Calculated properties

| Compound | Space group | System | Functional | Remark | Highest-frequency Γ mode without LO–TO splitting [cm-1] | measured |
|---|---|---|---|---|---|---|
| rock-salt InN | Fm-3m | - | MACE-MPA-0 (machine-learned potential) | without LO-TO splitting | 212 | InN (F-43m): highest zone-centre phonon 457 cm⁻¹ (film, Raman scattering) |
| cubic InPt intermetallic | Pm-3m, No. 221 | - | PET-OMat-S (machine-learned potential) | without LO-TO splitting | 117 | - |
| trigonal ordered Cd0.75Hg0.25Se0.5Te0.5 | P3m1, No. 156 | - | Stillinger-Weber (force field) | without LO-TO splitting | 245 | - |
| trigonal Ag2Cu7Sn2Bi intermetallic | P3m1, No. 156 | - | SevenNet-l3i5 (machine-learned potential) | doubtful: it relaxed to a cell whose proportions differ from the given one's by over 8%; without LO-TO splitting | 187 | - |
| rhombohedral ordered Mg0.5Zn0.5O | R-3m, No. 166 | +3% uniaxial strain along [0001] | DFT-PBE | without LO-TO splitting | 508 | - |
| cubic CuNi3 intermetallic | Pm-3m, No. 221 | at 2 GPa | MACE-MPA-0 (machine-learned potential) | without LO-TO splitting | 269 | - |
| trigonal GaBAl2N4 | P3m1, No. 156 | - | SevenNet-0 (machine-learned potential) | without LO-TO splitting | 1098 | - |
| tetragonal SrB12Si | P4/mmm, No. 123 | - | SevenNet-l3i5 (machine-learned potential) | without LO-TO splitting | 1231 | - |
| wurtzite MgO | P63mc | -2% biaxial strain in the (10-10) plane | PET-OMAD-S (machine-learned potential) | without LO-TO splitting | 544 | unstrained MgO (rocksalt, Fm-3m): highest zone-centre phonon 396 cm⁻¹ (single crystal, 300 K, infrared spectroscopic ellipsometry) |
| trigonal ordered Si0.5Ge0.5 | P3m1, No. 156 | -0.75% biaxial strain in the (0001) plane | PET-OMAD-S (machine-learned potential) | without LO-TO splitting | 462 | Si0.5Ge0.5 (diamond-type random alloy, Fd-3m): highest zone-centre phonon 490 cm⁻¹ (film, 300 K, Raman scattering) |
| wurtzite GaP | P63mc | - | MACE-MPA-0 (machine-learned potential) | without LO-TO splitting | 349 | GaP (F-43m): highest zone-centre phonon 364.2 cm⁻¹ (far-infrared ellipsometry) |
| Th2N2Se | I4/mmm | - | DFT-PBEsol | without LO-TO splitting | 569 | - |